Calculated properties

* FePd₃ [I4/mmm, No. 139]: DFT-HSE06 density of electronic states g(E) within roughly 0.2 eV on either side of the Fermi level 0.335 states/eV per atom, DOS spin polarization near EF -27.57 %, maximum local spin moment 3.779 μB [expt.: FePd3 (Pm-3m): ordered moment = 3 μB (for Fe, neutron diffraction)]
* Ti₂MnRu [Fm3̄m, No. 225]: revTPSS density of electronic states g(E) within roughly 0.2 eV on either side of the Fermi level 0.659 states/eV per atom, mean magnitude of the group velocity on the Fermi surface 4.358 10⁵ m/s, DOS spin polarization near EF -39.85 %, maximum local spin moment 0.604 μB
* Pd₂B [Pnnm, No. 58], +2% uniaxial strain along [001], other dimensions held: PBEsol+SOC density of electronic states g(E) within roughly 0.2 eV on either side of the Fermi level 0.289 states/eV per atom
* TiZrSn₂Bi₂ [P4mm, No. 99]: DFT-PBEsol density of electronic states g(E) within roughly 0.2 eV on either side of the Fermi level 0.518 states/eV per atom, G_VRH 56.98 GPa, Hill Young's modulus EH 140.4 GPa, elastic stiffness coefficient c11 147.4 GPa, elastic stiffness coefficient c12 72.92 GPa, elastic stiffness coefficient c13 44.90 GPa
* PbSiC [P3̄m1, No. 164]: MS1 density of electronic states g(E) within roughly 0.2 eV on either side of the Fermi level 0.344 states/eV per atom
* WAl2Cu [P4/mmm], on the lattice of WPt2Cu: DFT-HSE06 density of electronic states g(E) within roughly 0.2 eV on either side of the Fermi level 0.436 states/eV per atom
* NbMo [Fd3̄m, No. 227], on the lattice of VMo: LAK density of electronic states g(E) within roughly 0.2 eV on either side of the Fermi level 0.552 states/eV per atom, mean magnitude of the group velocity on the Fermi surface 8.858 10⁵ m/s
* Hf₂WN₃ [Immm, No. 71]: DFT-HSE06 density of electronic states g(E) within roughly 0.2 eV on either side of the Fermi level 0.240 states/eV per atom
* Mo₂Pd₅Ir [Amm2, No. 38], +1.12% shear strain between [100] and [001]: LDA (VWN) density of electronic states g(E) within roughly 0.2 eV on either side of the Fermi level 0.801 states/eV per atom
* CsCoS₂ [Immm, No. 71], -1.2% uniaxial strain along [001]: DFT-PBEsol density of electronic states g(E) within roughly 0.2 eV on either side of the Fermi level 0.683 states/eV per atom, DOS spin polarization near EF -34.55 %, maximum local spin moment 0.459 μB, energy relative to the unstrained structure 0.307 meV atom⁻¹, uniaxial tensile stress (negative in compression) -0.278 GPa
* Mo₃Rh₂Ni [P6̄m2, No. 187]: vdW-DF-cx density of electronic states g(E) within roughly 0.2 eV on either side of the Fermi level 0.947 states/eV per atom
* NaAlSi [P6̄m2, No. 187]: DFT-r2SCAN density of electronic states g(E) within roughly 0.2 eV on either side of the Fermi level 0.199 states/eV per atom, mean magnitude of the group velocity on the Fermi surface 4.566 10⁵ m/s
* A15 V3Sn [Pm-3n], +0.5% biaxial strain in the (001) plane: r²SCAN+SOC density of electronic states g(E) within roughly 0.2 eV on either side of the Fermi level 1.400 states/eV per atom, energy relative to the unstrained structure 0.642 meV atom⁻¹, mean in-plane stress σ∥ (positive = tensile) 1.280 GPa
* Ba₄PC [P2/m, No. 10]: DFT-r2SCAN density of electronic states g(E) within roughly 0.2 eV on either side of the Fermi level 0.698 states/eV per atom
* L12 MnNi₃ [Pm3̄m, No. 221], +2% uniaxial strain along [110]: rVV10+SOC density of electronic states g(E) within roughly 0.2 eV on either side of the Fermi level 1.055 states/eV per atom, maximum local spin moment 3.136 μB, maximum magnitude of the site-projected orbital moment 0.028 μB [expt.: unstrained MnNi3 (Pm-3m): ordered moment = 3.2 μB (for Mn, ordered alloy)]
* CrB-type VB [Cmcm], +1.2% biaxial strain in the (100) plane: DFT (LDA) density of electronic states g(E) within roughly 0.2 eV on either side of the Fermi level 0.325 states/eV per atom, mean magnitude of the group velocity on the Fermi surface 3.916 10⁵ m/s